First-principles data

orthorhombic Cr₂AlB₂ in Pmmn; PBE; formation energy per atom: -0.43 eV/atom
Cs3Cd2F7 in I4/mmm; r2SCAN+rVV10; crystal density: 5.41 g cm⁻³; energy relative to the most stable decomposition products: 0 meV per atom; atomisation energy per atom: 3.74 eV/atom
BaMgF4 in Cmc21; PBE; crystal density: 4.32 g cm⁻³; energy relative to the most stable decomposition products: 2 meV per atom; atomisation energy per atom: 5.04 eV/atom; vs experiment: density 4.539 g/cm³ (orthorhombic, 293 K, X-ray density)
hexagonal LaPtGe in P6̄m2; r2SCAN; net magnetization: 0.00 μB/atom
rhombohedral Mg₂Cd₂SeS₃ in R3̄m; r2SCAN+rVV10; volume: 19.4 Å3/atom
tetragonal zirconium dioxide (ZrO₂) in I4/m; r2SCAN; net magnetization: 0.00 μB/atom
cerussite (lead carbonate); r2SCAN; volume: 13.5 Å3/atom; vs experiment: volume 13.50 Å³/atom (diffraction)
CaNH in P4/nmm; PBE; computed bandgap energy: 1.61 eV
orthorhombic CaGeP₂ in Pna2₁; HSE06; computed bandgap energy: 2.03 eV
Cs2AgGaF6 in R-3m; HSE06; computed minimum direct band gap: 4.96 eV
hexagonal rubidium acetylide (Rb₂C₂) in P6̄2m; HSE06; computed bandgap energy: 4.65 eV
rhombohedral La₂MnGeO₆ in R3̄; r2SCAN+U; largest atomic magnetic moment: 4.17 Bohr magnetons; saturation magnetisation μ_0M_s: 0.00 T; min(E_non-FM) − EFM: -12 meV per magnetic atom
tetragonal KCuMoS₄ in P4/n; r2SCAN; net magnetization: 0.00 μB/atom
monoclinic Zn(OH)₂·2H₂O in C2, compare: mixture; RPBE against the same mixture; energy above the competing-phase mixture (RPBE): 29 meV per atom
rhombohedral LiSmSe₂ in R3̄m; r2SCAN+rVV10; formation energy per atom: -1.94 eV/atom
cubic NiSiS in P2₁3; PBE; formation energy per atom: -0.41 eV/atom